## K₂TaNbO₆ (R3m, #160)
DFT-PBEsol results
computed band gap E_g: 2.21 eV
experimental value: KTa0.5Nb0.5O3 (alloy): band gap 3.6 eV

## (10-10)-oriented Fe₂Ni surface (P-3m1, #164), 10.5 Å thick
DFT-PBE results
computed band gap E_g: 0.00 eV

## β-GaS (P63/mmc), sheet, 2 layers
PBE+D3(BJ) results
computed band gap E_g: 2.08 eV
experimental value: GaS (beta-GaS, hexagonal layered, P63/mmc): band gap 2.44 eV (few layers, 10.3 nm, spectroscopic imaging ellipsometry)

## indium monoselenide (R3m, #160), 2D sheet, 1-layer
DFT-r2SCAN results
computed band gap E_g: 2.10 eV
experimental value: InSe (layered, R3m): band gap 1.25 eV (few layers, 300 K, photocurrent spectroscopy)

## (110)-oriented LiMg₂Ga surface (Fm-3m, #225), 6.9 Å thick
DFT-r2SCAN results
computed band gap E_g: 0.00 eV

## Ge2STe (Cm), (010) surface, 8.0 Å film
HSE06@PBE results
computed band gap E_g: 1.20 eV

## Be2YNbSi2 (P-3m1), (11-20) surface, 3.7 Å film
DFT-r2SCAN results
computed band gap E_g: 0.00 eV

## rock-salt InN (Fm-3m), (001) surface, 14.1 Å film
DFT-PBE results
computed band gap E_g: 0.00 eV
experimental value: InN (phase not stated): band gap 0.7 eV (298 K, low doping, approximate)

## (11-20)-oriented CuPt-ordered InGaP₂ surface (R3m, #160), 4.0 Å thick
DFT-PBEsol results
computed band gap E_g: 1.78 eV
experimental value: bulk Ga0.5In0.5P (CuPt-ordered, R3m): band gap 1.85 eV (298 K, ordered alloy, smallest gap observed)

## chromium triiodide (P3₁12, #151)
PBE+D3(BJ) results
computed band gap E_g: 1.08 eV
experimental value: CrI3 (phase not stated): band gap 1.2 eV (bulk, approximate)

## SnSSe (P6₃mc, #186), 2D sheet, 1-layer
HSE06@PBE results
computed band gap E_g: 1.70 eV
experimental value: SnSSe (alloy, P-3m1): band gap 1.59 eV (nanostructure, diffuse reflectance)

## titanium monoxide, (10-11)-oriented slab, thickness ≈ 7 Å, Se substituted for the outermost O
AM05 results
computed band gap E_g: 0.00 eV

## CdZnSn₂O₆ (R3, #146)
DFT-HSE06 results
computed band gap E_g: 2.91 eV

## CaSiTe₃ (R3m, #160), 2D sheet, 1-layer
optB88-vdW results
computed band gap E_g: 0.00 eV

## (11-20)-oriented Al₄P₃As surface (R3m, #160), 3.9 Å thick
DFT-PBE results
computed band gap E_g: 2.19 eV

## (001)-oriented Ruddlesden-Popper barium orthoplumbate surface (I4/mmm, #139), 6.7 Å thick
HSE06@PBE results
computed band gap E_g: 2.50 eV
experimental value: bulk Ba2PbO4 (tetragonal, I4/mmm): band gap 1.7 eV (powder)

## vacancy-ordered double perovskite cesium tellurium chloride
GW (G0W0@PBE) results
computed band gap E_g: 4.22 eV
experimental value: optical gap 3.15 eV (powder, 300 K, UV-vis absorption)

## InGa₂Se₂S (Cm, #8), 2D sheet, 1-layer
PBE+D3(BJ) results
computed band gap E_g: 1.89 eV

## HfCl4 (P2/c)
PBE0@PBE results
computed band gap E_g: 6.20 eV

## 3R-molybdenum disulfide, 2D sheet, 1-layer
DFT (LDA) results
computed band gap E_g: 1.79 eV

## (0001)-oriented Ag₃AuS₂ surface (R32, #155), 5.5 Å thick
HSE06@PBE results
computed band gap E_g: 1.48 eV

## VMoWNbO8 (Pmmm)
MS2 results
remark: doubtful
computed band gap E_g: 0.00 eV

## BiSbTe₃ (P2/m, #10), 2D sheet, 2-layer-thick film
HSE06@PBE results
computed band gap E_g: 0.70 eV

## (110)-oriented Hf₄TiN₅ surface (I4/mmm, #139), 8.9 Å thick
DFT-PBEsol results
computed band gap E_g: 0.00 eV

## ScAl₃Ga₄S₁₂ (R3, #146)
DFT-HSE06 results
computed band gap E_g: 2.22 eV

## (100)-oriented BaCdSbF surface (P4/nmm, #129), 4.6 Å thick
HSE06@PBE results
computed band gap E_g: 1.18 eV

## SiGeCO₂ (C222₁, #20)
PBE+D3(BJ) results
computed band gap E_g: 2.12 eV

## CuInW₂O₈ (C2/c, #15)
MS2 results
computed band gap E_g: 0.70 eV

## CdZnSe₂ (R3m, #160)
HSE06@PBE results
computed band gap E_g: 1.44 eV
experimental value: CdZnSe2 (alloy, F-43m): band gap 2.1 eV (experimental value quoted from Adachi's 2009 compilation)

## high-pressure rhombohedral KO₃Cl
DFT-r2SCAN results
computed band gap E_g: 5.53 eV
experimental value: KO3Cl (P21/m): band gap 8.0 eV (reflection and photoemission yield spectra)

## (110)-oriented chalcopyrite silver indium selenide surface, 12.9 Å thick
DFT-PBEsol results
computed band gap E_g: 0.76 eV
experimental value: bulk AgInSe2 (I-42d): band gap 1.18 eV

## (11-20)-oriented Al₃PAs₂ surface (P3m1, #156), 5.9 Å thick
r2SCAN+D3(BJ) results
computed band gap E_g: 0.54 eV